Calculations on MgZn<sub>3</sub>STe<sub>3</sub> (space group Pmm2) with r2SCAN yield a volume of 27 Å³ per atom. Calculations on BaZrPb<sub>2</sub>O<sub>6</sub> (space group P4mm) with PBEsol yield a volume of 15 Å³ per atom. With r2SCAN, we obtain for CoPtSi<sub>4</sub> (space group P4/mmm) (pressurized to 6 GPa) a volume of 14 Å³ per atom. With PBEsol, we obtain for Ru<sub>7</sub>Al<sub>2</sub> (space group P-3m1) a volume of 14 Å³ per atom. With PET-OMat-S (machine-learned potential), we obtain for Co<sub>3</sub>PdNi<sub>8</sub> (space group C2/m) a volume of 11 Å³ per atom. Calculations on K<sub>2</sub>SbBr<sub>5</sub> (space group C2) with rMS-RPBEl yield a volume of 51 Å³ per atom. With HSE06, we obtain for TmSc2O4I (space group P4/mmm) a volume of 16 Å³ per atom. With PBEsol, we obtain for CuAgCdGeTe<sub>4</sub> (space group I-4) a volume of 30 Å³ per atom. Calculations on HfMoC2 (space group R3m) with HSE06 yield a volume of 11 Å³ per atom. Calculations on ordered Ge<sub>2.5</sub>Sn<sub>0.5</sub>N<sub>4</sub> (space group R-3m) with PET-MAD-S 1.6 (machine-learned potential) yield a volume of 10 Å³ per atom. With HSE12, we obtain for Cu<sub>4</sub>P (space group I4/m) a volume of 12 Å³ per atom. With rVV10, we obtain for NbCdI<sub>4</sub> (space group C2/m) (remark: doubtful: the cells may be in different spin or electronic states, so their differences needn't come from the stated change) a volume of 35 Å³ per atom. Calculations on WPdCu (space group Cmcm) with r2SCAN yield a volume of 14 Å³ per atom. With rMS-RPBEl, we obtain for LiIr<sub>2</sub> (space group Fd-3m) a volume of 16 Å³ per atom. Calculations on Pt<sub>6</sub>InGe (space group I-42m) with r2SCAN yield a volume of 16 Å³ per atom. Calculations on ordered Ta<sub>1.5</sub>Nb<sub>0.5</sub>Co (space group Fmm2) with PET-OMat-S (machine-learned potential) yield a volume of 16 Å³ per atom. Calculations on YFI<sub>2</sub> (space group P6<sub>3</sub>/mmc) ((11-20) biaxial strain, ε = -1.5%) with r2SCAN+D3(BJ)-ATM yield a volume of 28 Å³ per atom. With PET-OMAD-S (machine-learned potential), we obtain for TaNb<sub>2</sub>W<sub>3</sub> (space group Amm2) a volume of 17 Å³ per atom. Calculations on Ga<sub>3</sub>P<sub>2</sub>As (space group C222) with r2SCAN yield a volume of 21 Å³ per atom. Calculations on HP3-silicon disulfide with r2SCAN yield a volume of 22 Å³ per atom. In the lab, SiS2 (I-42d) shows a volume of 21.34 Å³/atom (diffraction). Calculations on Mg4PbSiO8 (space group P3m1) with PET-OMAD-S+D3(BJ) (machine-learned potential) yield a volume of 11 Å³ per atom. With LDA, we obtain for Nb<sub>2</sub>W<sub>3</sub> (space group R-3m) a volume of 16 Å³ per atom. With AM05, we obtain for Sr3InO (space group Pm-3m) (-1% biaxial strain in the (001) plane) a volume of 28 Å³ per atom. Calculations on Pt<sub>7</sub>Sn (space group Fm-3m) with PET-MAD-S 1.6 (machine-learned potential) yield a volume of 16 Å³ per atom.